DFT results

Formula	Space group	Case	expt.	Functional	Remark	Result
Au2Se3Si	Imm2	-	-	PBEsol	without LO-TO splitting	highest zone-center phonon 406 cm-1
rhombohedral perovskite lanthanum gallate	-	under an applied pressure of 15 GPa	LaGaO3 (Pnma) at ambient pressure: band gap = 4.4 eV	LDA	-	calculated band gap 4.43 eV
BaLaO6Ti2	P4/mmm	-	-	MACE-MPA-0 (machine-learned potential)	without LO-TO splitting	highest zone-center phonon 561 cm-1
Ca2Si3	C2/m	-	-	PBEsol	doubtful	density of states within about 0.2 eV of the Fermi level 0.434 states/eV per atom
NbIr3	P63/mmc	on the lattice of WIr3	-	PBEsol	without LO-TO splitting	highest zone-center phonon 240 cm-1
N2V3	R-3c	-	-	HSE06	-	volume 9.5 Å³/atom
Cd3Se7Zn4	R3	-	-	PBEsol	-	electron effective mass 0.07 m_e
Hf4O	Pm-3m	-	-	PBEsol	without LO-TO splitting	highest zone-center phonon 465 cm-1
Al3GaP4	Amm2	-	-	HSE06	doubtful: it includes the strain energy of another functional's geometry	energy of mixing from AlP and GaP in the P42/mnm structure 2.555 meV/atom
SiP	R3m	-	SiP (Cmc21): density = 2.4 g/cm³ (powder)	r2SCAN+D3(BJ)	-	density 2.421 g/cm³; mean distance to the nearest neighbour 2.254 Å; lattice constant a 3.504 Å; lattice constant c 22.86 Å; shortest distance from Si to another atom 2.254 Å
HfMgO6Sc2	R-3	-	-	HISS	-	calculated band gap 7.31 eV
chalcopyrite cadmium germanium arsenide	I-42d	under an applied pressure of 2 GPa	CdGeAs2 (chalcopyrite, I-42d) at ambient pressure: a = 5.942 Å (X-ray diffraction), density = 5.6 g/cm³ (298 K, crystalline)	r2SCAN	-	lattice constant a 5.926 Å; lattice constant c 11.16 Å; density 5.673 g/cm³; mean distance to the nearest neighbour 2.472 Å; mean distance from the Cd site to its 4 nearest neighbours 2.620 Å
HfInIr2	I4/mmm	-	-	PBEsol	-	density of states within about 0.2 eV of the Fermi level 0.229 states/eV per atom; mean Fermi velocity 8.764 10⁵ m/s; shear modulus (Hill average) 104.2 GPa; Young's modulus (Hill average) 270.5 GPa; elastic constant C11 320.2 GPa; elastic constant C12 160.4 GPa
Ti2N (dititanium nitride)	Cmcm	-	Ti2N (I41/amd): volume = 12.58 Å³/atom (diffraction)	MACE-MPA-0 (machine-learned potential)	-	volume 12.4 Å³/atom
CoMn2Pt9	P-3m1	-	-	PBEsol	not the ground state	magnetic moment 0.95 μB/atom
C2N3Nb2W3	P3m1	-	-	PBEsol	-	volume 10.4 Å³/atom
Ag2MgSn	P4/mmm	-	-	PBEsol+SOC	-	density of states within about 0.2 eV of the Fermi level 0.313 states/eV per atom
Li3Zn	P4/mmm	-	-	r2SCAN	-	resistivity times mean free path, ρλ (along c) 11.19 10⁻¹⁶ Ω m²
Ru5Si4Ta	P4/mmm	-	-	LDA	-	density of states within about 0.2 eV of the Fermi level 0.378 states/eV per atom
S2Se6Te2Ti5	P3m1	-1% equibiaxial strain in (0001)	-	r2SCAN+rVV10	without LO-TO splitting	highest zone-center phonon 371 cm-1
BiCu5	C2/m	-	-	WC	-	density of states within about 0.2 eV of the Fermi level 0.292 states/eV per atom
Hf2Se4Te2V	P3m1	-	-	rVV10+SOC	-	magnetic moment 0.13 μB/atom
AuLaMgP2	P3m1	-	-	LDA	-	elastic constant C13 56.05 GPa; elastic constant C33 146.2 GPa; elastic constant C44 31.95 GPa; Poisson's ratio (Hill average) 0.294; longitudinal speed of sound in a polycrystal 4.680 km/s; transverse speed of sound in a polycrystal 2.527 km/s
AlZnZr	I4mm	-	-	r2SCAN	-	density 5.852 g/cm³; mean distance to the nearest neighbour 2.762 Å; lattice constant a 3.064 Å; lattice constant c 11.10 Å; mean distance from the Al site to its 13 nearest neighbours 2.947 Å
GeSi2	I-4m2	-1.2% strain applied along the [001] axis	-	Tersoff (force field)	-	volume 20.8 Å³/atom
AlGe2InSr	P3m1	-	-	r2SCAN+SOC	-	density of states within about 0.2 eV of the Fermi level 0.071 states/eV per atom
BaLaTe2	R-3m	-1% biaxial strain in the (0001) plane	-	PBEsol	-	lowest optical phonon at the zone centre (negative if imaginary) 86.40 cm⁻¹
Ta2Si (ditantalum silicide)	I4/mcm	+2.4% [100] uniaxial strain, lateral dimensions fixed	-	LDA (VWN)	-	density of states within about 0.2 eV of the Fermi level 0.577 states/eV per atom
Ga3B2P3Sb2	R3m	+1% biaxial strain in the (0001) plane, other dimensions held	-	PBEsol	-	lowest optical phonon at the zone centre (negative if imaginary) 38.17 cm⁻¹
W2MoPt	P4/mmm	-	-	PBEsol	-	elastic constant C13 264.7 GPa; elastic constant C33 411.1 GPa; elastic constant C44 189.7 GPa; Poisson's ratio (Hill average) 0.318; longitudinal speed of sound in a polycrystal 5.215 km/s; transverse speed of sound in a polycrystal 2.692 km/s
wurtzite cadmium sulfide	P63mc	+1% strain applied along the [0001] axis	-	LDA	-	energy relative to the unstrained cell 0.541 meV/atom; uniaxial stress, positive in tension 0.718 GPa
Be4CsP3	P4/mmm	+2% strain applied along the [100] axis	-	r2SCAN	-	lowest optical phonon at the zone centre (negative if imaginary) 71.33 cm⁻¹